DFT results

Crystal & Symmetry & System & Functional & Remark & Result & experiment \\
\hline
TiSnS3Se & P3m1 & Se-site As, 1/4 substitution & PBE0 & doubtful: the step to a band edge, which was taken from another method's bands, may not hold here & computed ε(lowest unoccupied) − ε(highest occupied) 0.000 eV & - \\
Fe5Co4Pd & P4/mmm & - & SevenNet-0 (machine-learned potential) & doubtful: it relaxed to a cell whose proportions differ from the given one's by over 8% & isotropic shear modulus μ (Hill approximation) 40.18 GPa; polycrystalline Young's modulus (Hill) 106.8 GPa; elastic stiffness constant C11 142.3 GPa; elastic stiffness constant C12 57.61 GPa; elastic stiffness constant C13 110.4 GPa; elastic stiffness constant C33 162.1 GPa & - \\
Fe3Co2Ni & P4/mmm & - & DFT-PBE & - & a-axis length 2.871 angstrom; c-axis length 8.372 angstrom; theoretical density 8.281 g cm⁻³; average nearest-neighbor distance ⟨dNN⟩ 2.457 angstrom; average distance from Ni to its 14 nearest neighbors 2.627 angstrom & - \\
Hf3NbN4 & C2/m & (100) surface, 15.5 Å film & DFT (r2SCAN) & doubtful: it includes the strain energy of another functional's geometry & E_surf 2.79 J m⁻² & - \\
Pd3Ni & C2/c & (001)-oriented surface, thickness t = 6.6 Å & DFT (r2SCAN) & - & electronic density of states near the Fermi level (within about 0.2 eV) 0.983 states/eV per atom; spin polarization near the Fermi level -65.39 %; maximum local spin moment 1.234 μB & - \\
Mg3H2Cl4 & I4/mmm & (100)-oriented surface, thickness t = 3.6 Å & revPBE+D3(BJ) & - & electron affinity (EA) 2.90 eV & - \\
MnZnS2 & P4/mmm & (110)-oriented surface, thickness t = 7.3 Å & DFT (LDA) & - & workfunction 4.48 eV & - \\
WMo2Se6 & Cm & - & PET-OMat-S+D3(BJ) (machine-learned potential) & without LO-TO splitting & maximum zone-center phonon frequency (no LO-TO splitting) 337 cm^-1 & - \\
Ru5Pt & Pmmn & - & DFT-PBEsol & - & electronic density of states near the Fermi level (within about 0.4 eV) 0.925 states/eV per atom & - \\
HfZrTiSiO8 & I-4m2 & - & DFT-PBE & - & hole effective mass mh* harmonically averaged over directions 4.502 m₀; isotropic shear modulus μ (Hill approximation) 73.87 GPa; polycrystalline Young's modulus (Hill) 197.4 GPa; elastic stiffness constant C11 349.8 GPa; elastic stiffness constant C12 86.63 GPa; elastic stiffness constant C13 136.0 GPa & - \\
CsCl-type cobalt monosilicide & Pm-3m & (110)-oriented surface, thickness t = 7.9 Å & DFT-PBE & - & computed Eg 0.00 eV & - \\
MgZnO2 & R-3m & neutral Mg-on-Zn antisite, under +2.4% of biaxial strain in the (0001) plane ({111} on the underlying cubic axes), 28-atom cell & PBEsol+D3(BJ) & - & computed maximum bandgap in the neighbourhood of the Fermi energy 2.535 eV; computed ε(lowest unoccupied) − ε(highest occupied) 2.535 eV & MgZnO2 (alloy, P63mc): band gap 4.5 eV (film) \\
cubic cadmium fluoride & - & (111)-oriented surface, thickness t = 15.8 Å & DFT-PBE & - & average nearest-neighbor distance ⟨dNN⟩ 2.374 angstrom; z_max − z_min of the slab's atomic positions 14.26 angstrom; shortest interatomic distance d_min 2.373 angstrom & - \\
rocksalt strontium oxide & - & - & rigid-ion Morse (force field) & - & cell volume per atom 17.0 Å3/atom & volume 17.19 Å³/atom (298 K, diffraction) \\
CdZnSe2 & R3m & (11-20)-oriented surface, thickness t = 4.1 Å & DFT-PBEsol & - & average nearest-neighbor distance ⟨dNN⟩ 2.421 angstrom; z_max − z_min of the slab's atomic positions 2.703 angstrom; shortest interatomic distance d_min 2.365 angstrom & - \\
K4ZnP2 & R-3m & - & rev-vdW-DF2 & - & cell volume per atom 34.2 Å3/atom & volume 34.53 Å³/atom (diffraction) \\
LiInF4 & Cmmm & - & hybrid DFT (HSE06) & - & computed Eg 6.65 eV & - \\
15R-silicon carbide & R3m & C-site B (site 2 of 5), 1/20 substitution & MACE-MPA-0 (machine-learned potential) & - & substitution energy 1.72 eV & - \\
1T-tin disulfide & - & sheet, 4-layer-thick film & revPBE+D3(BJ) & - & cleavage energy 0.61 J m⁻² & - \\
GaAlP2 & P3m1 & (11-20)-oriented surface, thickness t = 7.8 Å & HSE06@PBE & - & electron affinity (EA) 3.64 eV & - \\
PdSi & P213 & - & WC & doubtful: it includes the strain energy of another functional's geometry & formation energy from the elements -0.42 eV atom⁻¹ & PdSi (Pnma): formation enthalpy -57.8 kJ/mol \\
LiAlH4 (lithium aluminum hydride) & P-43m & (110)-oriented surface, thickness t = 14.2 Å & hybrid DFT (HSE06) & - & electron affinity (EA) 2.99 eV & - \\
Ni3Zn2Al & P4/mmm & (101)-oriented surface, thickness t = 8.0 Å & DFT-PBE & - & computed Eg 0.00 eV & - \\
anatase hafnium oxide & - & Hf-site Pd, (001)-oriented, in-plane biaxial strain of -0.5%, 1 of 10 sites doped & MACE-MPA-0+D3(BJ) (machine-learned potential) & - & substitution energy 10.87 eV & - \\